First-principles data

* monoclinic Mo₅ZrN₆ in C2/m, ε_biax = +3% in the (010) plane: DFT-PBE density of states within about 0.4 eV of the Fermi level 0.438 states/eV per atom
* hexagonal Fe₄TaSc in P-6m2, in the ferromagnetic phase: DFT-PBE density of states within about 0.4 eV of the Fermi level 0.983 states/eV per atom, spin polarisation near the Fermi level -6.38 %, largest spin moment on one atom 1.661 μB [measured: Fe4TaSc (alloy, P63/mmc): ordered moment = 0.32 μB (for Fe, 1.5 K, neutron powder diffraction)]
* monoclinic AlAuIn₄As₅P in Cm: DFT-PBEsol density of states within about 0.4 eV of the Fermi level 0.299 states/eV per atom
* spinel In₅AgS₈: DFT-PBE (remark: doubtful) density of states within about 0.4 eV of the Fermi level 0.049 states/eV per atom
* monoclinic Ge₄WSnO₈ in P2/m: RPBE density of states within about 0.4 eV of the Fermi level 0.192 states/eV per atom
* orthorhombic Ni₃CoSi₈ in Cmmm, uniaxially strained by +4.5% along [010], zero transverse strain: DFT (LDA) density of states within about 0.4 eV of the Fermi level 0.235 states/eV per atom
* monoclinic Mo₃VTe₂S₆ in Pm, +1.6% strain applied along the [100] axis: rVV10 density of states within about 0.4 eV of the Fermi level 0.436 states/eV per atom, energy relative to the unstrained cell 2.329 meV/atom, uniaxial stress, positive in tension 2.240 GPa
* trigonal NbSiC₂ in P3m1: DFT-PBE density of states within about 0.4 eV of the Fermi level 0.369 states/eV per atom
* monoclinic ordered Hf₀.₅Ti₀.₅N in C2/m, R-3m-ordered: DFT-r2SCAN density of states within about 0.4 eV of the Fermi level 0.390 states/eV per atom, energy relative to the C2/m order 2.164 meV/atom
* trigonal Ge₁₁C in P3m1: optB86b-vdW density of states within about 0.4 eV of the Fermi level 0.087 states/eV per atom
* hexagonal ordered NbS₀.₅Se₁.₅ in P-6m2, ε_biax = +1% in the (0001) plane: DFT (LDA) (remark: doubtful) density of states within about 0.4 eV of the Fermi level 0.720 states/eV per atom
* monoclinic Mo₂HfN₃ in C2/m, -1.6% strain applied along the [010] axis: DFT-PBE density of states within about 0.4 eV of the Fermi level 0.371 states/eV per atom, energy relative to the unstrained cell 3.517 meV/atom, uniaxial stress, positive in tension -6.175 GPa
* orthorhombic MoW₂NbS₈ in Pmm2: optB86b-vdW density of states within about 0.4 eV of the Fermi level 0.234 states/eV per atom
* rhombohedral In in R-3m: DFT-r2SCAN density of states within about 0.4 eV of the Fermi level 0.405 states/eV per atom, highest zone-centre vibration of the computed cell 135.9 cm⁻¹
* hexagonal MoW₂NbSe₈ in P-6m2, ε_biax = -1.5% in the (0001) plane: PW91 density of states within about 0.4 eV of the Fermi level 0.225 states/eV per atom
* trigonal SnSi₅C₃Ge₃ in P3m1: DFT (LDA) density of states within about 0.4 eV of the Fermi level 0.137 states/eV per atom
* orthorhombic ordered W₀.₇₅Mo₀.₂₅Ge₀.₂₅Si₁.₇₅ in Amm2, ε_biax = -3% in the (010) plane: DFT-r2SCAN density of states within about 0.4 eV of the Fermi level 0.102 states/eV per atom, energy relative to the unstrained cell 44.32 meV/atom, mean in-plane stress, positive in tension -18.23 GPa
* tetragonal PdPt₂Ni₉ in P4/mmm: PW91 density of states within about 0.4 eV of the Fermi level 1.500 states/eV per atom, spin polarisation near the Fermi level -59.79 %, largest spin moment on one atom 0.764 μB
* orthorhombic NbZr₂HfO₈ in Pmm2: DFT-PBEsol (remark: doubtful) density of states within about 0.4 eV of the Fermi level 0.259 states/eV per atom
* monoclinic Al₅BN₃P₃ in Cm, at 3 GPa: DFT (LDA) density of states within about 0.4 eV of the Fermi level 0.068 states/eV per atom
* rhombohedral PtCrK₄F₁₂ in R-3m, +1.5% (0001) biaxial strain, out-of-plane dimension fixed: DFT-PBE (remark: doubtful) density of states within about 0.4 eV of the Fermi level 0.218 states/eV per atom, spin polarisation near the Fermi level 97.46 %
* Hf3Nb5C2N6 in Amm2: DFT-PBEsol density of states within about 0.4 eV of the Fermi level 0.334 states/eV per atom
* rock-salt LaSb in Fm-3m: DFT-r2SCAN density of states within about 0.4 eV of the Fermi level 0.120 states/eV per atom
* W2AlN3 in P3m1: r2SCAN+D3(BJ)+SOC density of states within about 0.4 eV of the Fermi level 0.522 states/eV per atom
* C14 Laves phase Fe₂Nb in P6₃/mmc, ε_biax = -4.5% in the (0001) plane: DFT-PBE (remark: doubtful) density of states within about 0.4 eV of the Fermi level 1.200 states/eV per atom, spin polarisation near the Fermi level 9.71 %, largest spin moment on one atom 0.832 μB
* trigonal ordered Ti₁.₅Zr₀.₅NbN₃ in P3m1, at 4 GPa: DFT-PBE density of states within about 0.4 eV of the Fermi level 0.432 states/eV per atom
* orthorhombic NiFeMnO₄ in Imma: DFT-PBE density of states within about 0.4 eV of the Fermi level 0.329 states/eV per atom, largest spin moment on one atom 3.166 μB
* infinite-layer SrFeO2 in P4/mmm, no spin: DFT-PBE density of states within about 0.4 eV of the Fermi level 1.107 states/eV per atom
* rhombohedral NbZr₇C₄ in R3m, in the unit cell of Ti₇NbC₄: DFT-PBE density of states within about 0.4 eV of the Fermi level 0.508 states/eV per atom
* orthorhombic NiMn in Amm2, +2% strain applied along the [010] axis: DFT-r2SCAN (remark: doubtful: the average over energy may be far from the value at the Fermi level itself, and can even change the other way) density of states within about 0.4 eV of the Fermi level 0.815 states/eV per atom
* tetragonal TeSO₆ in I4/mmm, at 7.5 GPa: DFT-PBEsol (remark: doubtful) density of states within about 0.4 eV of the Fermi level 0.276 states/eV per atom
* trigonal NiPd₅Te₆ in P-3m1: DFT-PBE density of states within about 0.4 eV of the Fermi level 0.579 states/eV per atom